[r²SCAN] CsRbHg2Bi2 (P4mm): volume = 39 Å³ per atom
[MS2] Al4SiC4 (P63mc), +1% uniaxial strain along [1-100]: volume = 11 Å³ per atom [experiment: unstrained Al4SiC4 (P63mc): volume 11.20 Å³/atom (298 K, diffraction)]